| Formula | Symmetry | Theory | Calculated band-gap energy [eV] | experiment |
|---|---|---|---|---|
| I-copper tungsten sulfide | - | DD-r²SCANH with spin-orbit coupling | 2.56 | optical gap 2.1 eV (roughly, at an unstated temperature, by diffuse reflectance, on a powder) |
| In4S3Cl3 | P-31m | an optimally tuned hybrid with spin-orbit coupling | 3.18 | - |
| trigonal CaO6PtTe | P312 | HSE06 | 4.10 | - |
| K3PO4 | Pnma | r2SCAN | 5.23 | - |